Computed values

compound, space group, theory, atomic volume [Å^3/atom], observed
K3Bi2PuS6, "C2/m, #12", r2SCAN+rVV10, 26.8, -
Mg2Ir3PtSn4, P-4m2, r2SCAN, 20.4, -
Ca2Eu2BiAsO, I4mm, r2SCAN+rVV10, 25.6, -
CoSn2F6·6H2O, P-1, r2SCAN+U+rVV10, 10.6, volume 11.44 Å³/atom (diffraction)
Bi2Au5F21, P-1, r2SCAN, 15.6, Bi2Au5F21 (P41212): volume 15.46 Å³/atom (diffraction)
NaCuHfSe2S, Cmcm, r2SCAN, 20.8, -
ZrN2I4, P-1, r2SCAN+rVV10, 35.2, -
BaIn2Br6, "R3, #146", r2SCAN+rVV10, 31.7, -